With DFT (PBE), we obtain for Li2NaF3 (Immm) (external pressure of 3 GPa) a calculated direct band gap of 7.516 eV.

With PBE0, we obtain for ordered Sn0.25Si0.75 (P-4m2) (biaxial ε∥ = +1.5%, (001) plane) a calculated direct band gap of 1.819 eV.

With DFT (PBEsol), we obtain for ordered In0.25Ga0.75Se (P3m1) a calculated direct band gap of 0.451 eV.

Calculations on tetragonal perovskite NbKO3 (-2.25% uniaxial deformation along [110], cell otherwise fixed) with HSE06 hybrid DFT yield a calculated direct band gap of 3.841 eV.

In the lab, unstrained HfO2 (phase not stated) shows a smallest direct gap of 5.9 eV. With DFT (PBE), we obtain for tetragonal HfO2 (-1.5% biaxial strain in (001), no Poisson relaxation) a calculated direct band gap of 4.661 eV.

With DFT-LDA, we obtain for Ti2PdPtGeSi (Pmm2) a calculated direct band gap of 0.828 eV.

As measured, SnMgN2 (alloy, Fm-3m) has a band gap of 2.3 eV. Calculations on SnMgN2 (I-42d) with HSE06@PBE yield a calculated direct band gap of 1.971 eV.

Calculations on CdPO3 (R3) (-1.2% uniaxial strain parallel to [0001]) with PBE0@PBE yield a calculated direct band gap of 3.351 eV.

With HSE03, we obtain for TiLi4O4 (Cmcm) (+0.5% uniaxial strain parallel to [001]) a calculated direct band gap of 6.132 eV.

With r2SCAN0, we obtain for GaInCu2O4 (P-3m1) a calculated direct band gap of 3.838 eV.

With r2SCAN+D4, we obtain for AlB3N4 (Imm2) (at 3 GPa) a calculated direct band gap of 3.205 eV.

With HSE06@PBE, we obtain for ordered CdS0.5Se0.5 (P-4m2) (-3.6% biaxial strain in (001), no Poisson relaxation) a calculated direct band gap of 1.653 eV.

With GW (G0W0@PBE), we obtain for perovskite KZnF3 (Pm-3m) (-2.25% uniaxial strain along [001]) a calculated direct band gap of 9.021 eV.

With revPBE, we obtain for Sr2SnTiO6 (I4/m) a calculated direct band gap of 3.144 eV.

With DFT-LDA, we obtain for Zr2Si3C5 (P3m1) a calculated direct band gap of 0.831 eV.

Measurements on unstrained TiO2 (rutile, P42/mnm) find a smallest direct gap of 3.2 eV. With WC, we obtain for TiO2 (P4_2/mnm) (fixed HfO2 cell) a calculated direct band gap of 1.587 eV.